{"formula": "Hg3STe2", "sg": "C2, No. 5", "xc": "r²SCAN", "remark": "without LO-TO splitting", "highest optical phonon frequency at Γ [cm^-1]": 317}
{"formula": "Zr-Au-Al compound ZrAuAl", "sg": "P-6m2, No. 187", "xc": "rev-vdW-DF2", "remark": "without LO-TO splitting", "highest optical phonon frequency at Γ [cm^-1]": 329}
{"formula": "MgIn2SiN4", "sg": "I-42m, No. 121", "xc": "GGA-PBEsol", "remark": "without LO-TO splitting", "highest optical phonon frequency at Γ [cm^-1]": 759}
{"formula": "Ta-Cu compound Ta3Cu2", "sg": "I4/mmm, No. 139", "xc": "HISS", "remark": "without LO-TO splitting", "highest optical phonon frequency at Γ [cm^-1]": 207}
{"formula": "indium gallium arsenide (InGa4As5)", "sg": "I-4m2, No. 119", "xc": "r2SCAN+D4", "remark": "without LO-TO splitting", "highest optical phonon frequency at Γ [cm^-1]": 277}
{"formula": "chalcopyrite AgInSe2", "sg": "I-42d", "case": "+1.5% biaxial strain in the (110) plane", "xc": "optPBE-vdW", "remark": "without LO-TO splitting", "highest optical phonon frequency at Γ [cm^-1]": 186, "observed": "unstrained AgInSe2 (I-42d): highest zone-centre phonon 219 cm⁻¹ (single crystal, polarised far-infrared reflectivity at room temperature)"}
{"formula": "trigonal silver fulminate (AgNCO)", "sg": "R-3", "xc": "r2SCAN+D3(BJ)-ATM", "remark": "without LO-TO splitting", "highest optical phonon frequency at Γ [cm^-1]": 2181}
{"formula": "Cd2SSe", "sg": "I-42d, No. 122", "xc": "GGA-PBEsol", "remark": "without LO-TO splitting", "highest optical phonon frequency at Γ [cm^-1]": 277}